Computed values

[DFT-PBE] Mg₃Zn₃SSe₅ (space group No. 8), (010) surface, 12.3 Å film: IP = 6.00 eV
[optB86b-vdW] Ge₂SSe (space group No. 26), two-dimensional crystal, 1 layer: IP = 4.88 eV; vs expt.: Ge2SSe (alloy, Pnma): ionisation energy = 5.6 eV (XPS)